Calculated properties

Formula & Space group & System & lab value & Functional & Result \\
\hline
scandium lead sulfide (Sc$_{2}$PbS$_{4}$) & Pnma, no. 62 & - & volume 21.40 Å³/atom (diffraction) & DFT (PBEsol) & volume 21.0 Å³/atom \\
BiTaN2Cl2 & Cmmm & - & - & SevenNet-l3i5 (machine-learned potential) & lowest optical phonon at the zone centre (negative if imaginary) -76.99 cm⁻¹ \\
HfOS & P2$_{1}$3, no. 198 & - & - & DFT (PBEsol) & bulk modulus 154 GPa \\
SnSi$_{6}$Ge$_{7}$ & C2, no. 5 & (100) in-plane biaxial strain of -1% & - & GFN1-xTB (tight binding) & energy relative to the unstrained cell 1.809 meV/atom; mean in-plane stress, positive in tension -1.233 GPa \\
GeSiO4 & Cmmm & +1.5% biaxial strain in the (001) plane & - & DFT (PBEsol) & static permittivity 13.5 \\
intermetallic Fe$_{2}$PtNi & Cmmm, no. 65 & - & - & PET-OMat-S (machine-learned potential) & shear modulus (Hill average) 95.84 GPa; Young's modulus (Hill average) 244.3 GPa; Poisson's ratio (Hill average) 0.275; longitudinal speed of sound in a polycrystal 5.085 km/s; transverse speed of sound in a polycrystal 2.834 km/s; elastic Debye temperature 402.5 K \\
magnesium zinc oxide (MgZn$_{2}$O$_{3}$) & Immm, no. 71 & - & - & DFT (PBEsol) & volume 9.6 Å³/atom \\
IrCo2Si6 & P-3m1 & - & - & r2SCAN meta-GGA & density 6.596 g/cm³; mean distance to the nearest neighbour 2.294 Å; lattice constant a 3.819 Å; lattice constant c 9.539 Å; mean distance from the Ir site to its 8 nearest neighbours 2.446 Å \\
Cd4SSeTe2 & P-42m & - & - & r2SCAN meta-GGA & mean electron mass 0.10 m_e \\
ordered Sn$_{0.25}$Si$_{0.75}$O$_{2}$ & P3m1, no. 156 & - & - & SCAN & hole mass (harmonic mean over directions) 2.177 m_e \\
rhombohedral Al$_{4}$C$_{3}$ & R$\bar{3}$m, no. 166 & (0001) in-plane biaxial strain of -3% & - & DFT (PBE) & lowest optical phonon at the zone centre (negative if imaginary) 164.6 cm⁻¹ \\
intermetallic Fe$_{2}$Co$_{3}$Au$_{3}$ & P$\bar{4}$m2, no. 115 & - & - & DFT (PBE) & density of states within about 0.2 eV of the Fermi level 0.833 states/eV per atom; spin polarisation near the Fermi level -64.59 %; largest spin moment on one atom 2.976 μB \\